Computed values

GGA-PBEsol run on RbLi4La (P6/mmm), -3% uniaxial strain along [0001], other dimensions held (remark: without LO-TO splitting) finished: highest zone-center phonon frequency = 316 cm⁻¹
GGA-PBEsol run on ferroelectric LiTaO₃ (remark: without LO-TO splitting) finished: highest zone-center phonon frequency = 906 cm⁻¹
PET-OMat-S (machine-learned potential) run on Mg2AsI (P3m1) (remark: without LO-TO splitting) finished: highest zone-center phonon frequency = 291 cm⁻¹
MACE-MPA-0 (machine-learned potential) run on fluorite-type SnO2 (Fm-3m), on the lattice of ZrO2 (remark: without LO-TO splitting) finished: highest zone-center phonon frequency = 499 cm⁻¹ [lab value: unstrained SnO2 (rutile, P42/mnm): highest zone-centre phonon 779.2 cm⁻¹ (powder, Raman)]
PET-OMat-S (machine-learned potential) run on β-PtO₂, (001) biaxial strain, ε = -1.2% (remark: without LO-TO splitting) finished: highest zone-center phonon frequency = 678 cm⁻¹ [lab value: unstrained PtO2 (α, P-3m1): highest zone-centre phonon 560 cm⁻¹ (Eg, highest of Raman-active modes only, Raman scattering)]
GGA-PBEsol run on NbP (P-6m2), -2.25% biaxial strain in the (10-10) plane, other dimensions held (remark: without LO-TO splitting) finished: highest zone-center phonon frequency = 400 cm⁻¹ [lab value: unstrained NbP (non-centrosymmetric body-centred tetragonal (NbAs type), I41md): highest zone-centre phonon 389.2 cm⁻¹ (single crystal, 300 K, polarized micro-Raman)]
SevenNet-0 (machine-learned potential) run on Fe₂NF₂Cl (#47) (remark: not the ground state; without LO-TO splitting) finished: highest zone-center phonon frequency = 432 cm⁻¹
MACE-MPA-0 (machine-learned potential) run on GaBiO₃ (#167) (remark: without LO-TO splitting) finished: highest zone-center phonon frequency = 631 cm⁻¹
GGA-PBEsol run on HfZr (#187), (0001) biaxial strain, ε = +2% (remark: without LO-TO splitting) finished: highest zone-center phonon frequency = 140 cm⁻¹
PET-OMAD-S+D3(BJ) (machine-learned potential) run on WMoSe₄ (#187), (0001) biaxial strain, ε = +2.4% (remark: without LO-TO splitting) finished: highest zone-center phonon frequency = 347 cm⁻¹
GGA-PBE run on LiOsSi₂O₆ (#225) (remark: without LO-TO splitting) finished: highest zone-center phonon frequency = 823 cm⁻¹
PET-OMat-S (machine-learned potential) run on Ta₄Co₇Ag (#12) (remark: without LO-TO splitting) finished: highest zone-center phonon frequency = 388 cm⁻¹
PET-OMat-S (machine-learned potential) run on RuFe3Pb4 (R3) (remark: doubtful: it relaxed to a cell whose proportions differ from the given one's by over 8%; without LO-TO splitting) finished: highest zone-center phonon frequency = 194 cm⁻¹
GGA-PBEsol run on WMo3N4 (P2/m) (remark: without LO-TO splitting) finished: highest zone-center phonon frequency = 637 cm⁻¹
GGA-PBE run on AlB2-type VB2 (P6/mmm), -2% biaxial strain in the (0001) plane (remark: without LO-TO splitting) finished: highest zone-center phonon frequency = 993 cm⁻¹
GFN1-xTB (tight binding) run on wurtzite CuCl, under uniaxial strain of +2% in the [11̄00] direction, other dimensions fixed (remark: without LO-TO splitting) finished: highest zone-center phonon frequency = 248 cm⁻¹ [lab value: unstrained CuCl (F-43m): highest zone-centre phonon 166 cm⁻¹ (4.2 K, inelastic neutron scattering)]